hexagonal WVN2 (P-6m2) by DFT-PBEsol -> Debye temperature from elastic constants 718.4 K
L21 ScCu2Ga by DFT (LDA) -> V/N 14 Å³/atom; vs expt.: volume = 14.59 Å³/atom (diffraction)
NiAs-type SnCu (P63/mmc) by DFT-PBE -> near-Fermi-level density of states (DOS, window half-width ≈ 0.2 eV) 0.329 states/eV per atom, ⟨v_F⟩ 11.55 10⁵ m/s
B11 TiAg by revPBE -> calculated energy gap 0.0 eV